[hybrid DFT (HSE06)] K4GaBr5 (I4) (remark: without LO-TO splitting): ω_max(Γ) = 120 cm^-1
[hybrid DFT (HSE06)] AuInSb2 (P4mm, no. 99) (remark: doubtful): ⟨v_F⟩ = 10.28 10⁵ m/s
[hybrid DFT (HSE06)] Fr2CsI3Cl6 (C2/m, no. 12): theoretical band gap = 3.55 eV
[Stillinger-Weber (force field)] Cd3Zn3S2Te4 (P3m1, no. 156), +1.12% [1-100]/[0001] shear strain: strain-induced change in total energy = 0.254 meV/atom, τ = 0.263 GPa
[DFT (r2SCAN)] Ca2HfZrGe2O10 (P-1, no. 2) (remark: doubtful: the cells may differ in a second way, such as a distortion that only some of them made, so their differences needn't come from the stated change): theoretical band gap = 4.56 eV
[DFT-PBEsol] Hf2GaO (R3m) (remark: without LO-TO splitting): ω_max(Γ) = 458 cm^-1
[HSE12s] Nb8AsP7 (Cmm2, no. 35), (010) in-plane biaxial strain of +1.6%: density of states within about 0.4 eV of the Fermi energy = 0.149 states/eV per atom, strain-induced change in total energy = 8.346 meV/atom, avg. in-plane stress (+ = tension) = 5.209 GPa
[hybrid DFT (HSE06)] In6NP2As3 (P3m1, no. 156), +2% biaxial strain in (0001), no Poisson relaxation: theoretical band gap = 0.00 eV
[DFT (LDA)] Ag2HgGeS2Te2 (C2, no. 5): Voigt–Reuss–Hill shear modulus = 15.71 GPa, Young's modulus (Voigt–Reuss–Hill average) = 42.75 GPa, ν_H = 0.361, longitudinal acoustic velocity (polycrystalline average) = 3.321 km/s, transverse acoustic velocity v_T in polycrystalline form = 1.551 km/s, Debye temperature derived from elastic moduli = 176.2 K
[DFT-PBEsol] K3NaS4O10 (Pm, no. 6): lowest Γ-point phonon frequency excluding acoustic modes (imaginary reported as negative) = -59.03 cm^-1, average ε_∞ = 2.553, n_avg (long-wavelength limit, mean over directions) = 1.598
[DFT (r2SCAN)] Fe3MgSn2 (P6/mmm, no. 191) (remark: doubtful): average volume per atom = 18.0 Å³/atom
[DFT-PBEsol] Pd3MgO6 (Cmmm, no. 65): Debye temperature derived from elastic moduli = 478.5 K
[DFT (LDA)] ZrRhPtIn (I-4m2, no. 119): theoretical band gap = 0.00 eV
[evGW@r²SCAN] Ag2ZnGeSe4 (I-42m): theoretical lowest direct bandgap = 0.804 eV
[DFT-PBEsol] coesite (SiO2): theoretical band gap = 5.59 eV [expt.: SiO2 (quartz, P3121): band gap = 9.0 eV (approximate)]
[r²SCAN0] wurtzite ZnTe (P6_3mc, no. 186): theoretical lowest direct bandgap = 3.262 eV [expt.: ZnTe (P63mc): band gap = 2.3 eV (nanostructure, micro-photoluminescence of single nanowires at room temperature)]
[revTPSS] Mo2P3 (P-6m2), +2.25% biaxial strain in the (0001) plane, other dimensions held: density of states within about 0.2 eV of the Fermi energy = 0.233 states/eV per atom, strain-induced change in total energy = 15.80 meV/atom, avg. in-plane stress (+ = tension) = 7.072 GPa
[DFT-PBEsol] ZnSe (Fm-3m, no. 225): E_form = -0.41 eV per atom [expt.: ZnSe (cubic, F-43m): formation enthalpy = -168 kJ/mol, or -0.871 eV/atom]
[DFT-PBEsol] AgMn2GaTe4 (I-42m, no. 121): longitudinal acoustic velocity (polycrystalline average) = 3.333 km/s, transverse acoustic velocity v_T in polycrystalline form = 1.529 km/s, Debye temperature derived from elastic moduli = 166.6 K
[v2-sregTM] Sr2AlO3H (I4mm, no. 107), at p = 6 GPa: theoretical band gap = 3.79 eV
[WC] MoCu (Pmma, no. 51): theoretical band gap = 0.00 eV
[HSE03] Au2AgZn (P4/mmm, no. 123): average volume per atom = 16.8 Å³/atom
[DFT-PBEsol] TiO2-II (Pbcn, no. 60), (001) in-plane biaxial strain of -0.5%: average volume per atom = 10.1 Å³/atom [expt.: unstrained TiO2 (P42/mnm): volume = 10.41 Å³/atom (diffraction)]
[DFT (r2SCAN)] Hf4MoPd (P4/mmm, no. 123): E_form = -0.21 eV per atom
[RS-DDH] Ag4Au2TaNbS8 (P-4m2, no. 115), (001) in-plane biaxial strain of -2%: theoretical lowest direct bandgap = 2.938 eV
[DFT (r2SCAN)] KZn2BO3Cl2 (R32, no. 155) (remark: without LO-TO splitting): ω_max(Γ) = 1269 cm^-1
[SOGGA] YRh4P3 (P4/mmm, no. 123): average volume per atom = 14.5 Å³/atom
[DFT-PBEsol] CaInSiH (P3m1, no. 156): Voigt–Reuss–Hill shear modulus = 33.30 GPa, Young's modulus (Voigt–Reuss–Hill average) = 81.62 GPa, second-order elastic constant C11 = 126.8 GPa, second-order elastic constant C12 = 43.01 GPa, second-order elastic constant C13 = 23.11 GPa
[HSEsol] Pb3Ge5 (Pmm2), on the lattice of Sn3Ge5: theoretical band gap = 0.00 eV
[OFR2] Ti2O (P4_2/mnm, no. 136), at the lattice parameters of Zr2O: theoretical band gap = 0.00 eV
[DFT (r2SCAN)] CSi3 (Cm, no. 8): theoretical density = 2.750 g/cm³, ⟨d_NN⟩ = 2.017 Å, unit-cell edge length a = 11.35 Å, b-axis lattice constant = 3.407 Å, c-axis lattice parameter = 6.102 Å, β (conventional cell) = 99.88 °
[DFT (r2SCAN)] CrB-type YSi (Cmcm, no. 63), under uniaxial strain of +0.8% in the [100] direction (remark: without LO-TO splitting): ω_max(Γ) = 339 cm^-1